Simulation summary

* BN (F-43m), +3% biaxial strain in the (111) plane, other dimensions held: PBEsol energy relative to the unstrained cell 32.55 meV/atom, mean in-plane stress, positive in tension 27.91 GPa
* NiAg9 (P-6m2): r2SCAN formation energy 0.09 eV/atom
* hexagonal-diamond germanium (P63/mmc, No. 194): PET-OMat-S (machine-learned potential) shear modulus (Hill average) 40.58 GPa, Young's modulus (Hill average) 96.59 GPa, energy relative to the Cmcm structure -70.07 meV/atom, Poisson's ratio (Hill average) 0.190, Vickers hardness (empirical estimate) 6.127 GPa, longitudinal speed of sound in a polycrystal 4.591 km/s; vs experiment: Ge (Fd-3m): Young's modulus 130 GPa, Knoop hardness 7.65 GPa, longitudinal speed of sound 5.41 km/s; Ge (diamond cubic, Fd-3m): Poisson's ratio 0.278 (125 to 375 K); Ge (diamond, Fd-3m): shear modulus 56.6 GPa (isotropic polycrystal average)
* SiC (P-6m2): GFN1-xTB (tight binding) lowest optical phonon at the zone centre (negative if imaginary) 13.32 cm⁻¹
* MnCoTe2 (P-3m1, No. 164): PBE (remark: doubtful) net magnetic moment 1.29 μB/atom
* ordered MoSe0.25Te1.75 (P3m1, No. 156), uniaxially strained by -1% along [1-100]: GLLB-SC (remark: doubtful) mean electron effective mass 0.80 m_e
* Mo6GaBi (Pm-3, No. 200): rev-vdW-DF2 density of states within about 0.2 eV of the Fermi level 0.538 states/eV per atom
* CuPt-ordered InP0.5As0.5: PBEsol energy relative to the P3m1 order with 17% unlike pairs 0.385 meV/atom
* Pd5B (I4/mmm, No. 139), uniaxially strained by +2.4% along [110]: r2SCAN+rVV10 density of states within about 0.2 eV of the Fermi level 0.642 states/eV per atom, energy relative to the unstrained cell 4.550 meV/atom, uniaxial stress, positive in tension 4.381 GPa
* Ga5BN4Sb2 (P3m1, No. 156): PET-OMAD-S (machine-learned potential) formation energy -0.20 eV/atom
* ZrCoH3 (zirconium cobalt trihydride) (Cmcm, No. 63), -1.5% isotropic strain within the (001) plane: PBE net magnetic moment 0.14 μB/atom
* CdVO3 (P4mm, No. 99): MACE-MPA-0 (machine-learned potential) (remark: without LO-TO splitting) highest zone-center phonon frequency 766 cm-1
* BaAu2Se2 (I4/mmm, No. 139): PBE+D3 lowest optical phonon at the zone centre (negative if imaginary) -63.88 cm⁻¹
* Nb2AlC MAX phase, in the unit cell of Nb2GaC: PBE calculated band gap 0.00 eV; vs experiment: unstrained Nb2AlC (P63/mmc): band gap 0 eV (a metal, no gap)
* RbCuMnS2 (I-4m2, No. 119), -1% isotropic strain within the (100) plane: PBEsol mean electron effective mass 0.84 m_e
* Na2TaBiO6 (P4/mmm, No. 123): MACE-MPA-0 (machine-learned potential) elastic constant C44 51.19 GPa
* In2GaAsSb2 (C2/m, No. 12), C2 atomic arrangement with 50% mixed pairs: TPSS (remark: doubtful: it includes the strain energy of another functional's geometry) energy relative to the Imm2 order -0.032 meV/atom
* In2AlAs3 (I-4m2, No. 119): r2SCAN calculated smallest direct gap 0.823 eV
* tetragonal copper tetraiodomercurate, uniaxially strained by +2.4% along [110]: PBE volume 35.4 Å³/atom; vs experiment: unstrained Cu2HgI4 (I-42m): volume 32.45 Å³/atom (diffraction)
* 2H-aluminum monophosphide: PET-MAD-S 1.6 (machine-learned potential) bulk modulus 82 GPa; vs experiment: AlP (F-43m): bulk modulus 95 GPa
* Ba3N (P63/mcm, No. 193): PBEsol density of states within about 0.2 eV of the Fermi level 0.767 states/eV per atom
* Ba2PCl (R-3m, No. 166), +3% isotropic strain within the (10-10) plane: PBEsol strain normal to the (10-10) plane -2.182 %
* YSc2InN4 (I4/mmm, No. 139), +2.25% [110]/[001] shear strain: PBEsol lowest optical phonon at the zone centre (negative if imaginary) 114.8 cm⁻¹
* LiC (Immm, No. 71), +4.5% isotropic strain within the (001) plane: PBE+D3 energy relative to the unstrained cell 16.45 meV/atom, mean in-plane stress, positive in tension 5.037 GPa
* MoSi2C3 (P3m1, No. 156), +1.5% biaxial strain in (0001), no Poisson relaxation: PBEsol mean distance to the nearest neighbour 1.931 Å, shortest distance from Si to its first shell of neighbours 1.890 Å, longest distance from Si to its first shell of neighbours 1.967 Å
* cubic perovskite lanthanum aluminium oxide, +2% uniaxial deformation along [110], cell otherwise fixed: PBE energy relative to the unstrained cell 4.951 meV/atom, uniaxial stress, positive in tension 7.030 GPa
* YErV2O8 (I-4, No. 82), +3% biaxial strain in (001), no Poisson relaxation: PBEsol largest spin moment on one atom 2.853 μB, energy relative to the unstrained cell 21.12 meV/atom, mean in-plane stress, positive in tension 9.360 GPa
* YNbN2S (P-6m2, No. 187), uniaxially strained by -0.5% along [0001]: PBEsol volume 14.5 Å³/atom
* spinel cadmium indium oxide (Fd-3m, No. 227): MACE-MPA-0 (machine-learned potential) formation energy -1.61 eV/atom
* Ba3ZrTi2O9 (Pmm2, No. 25): r2SCAN mean electron effective mass 0.82 m_e
* ordered Cd0.5Zn0.5S (P3m1, No. 156), uniaxially strained by +2% along [0001]: PBEsol calculated smallest direct gap 1.121 eV
* Te3SeO12 (P4/m, No. 83), 10 GPa: PBEsol change in volume -5.949 %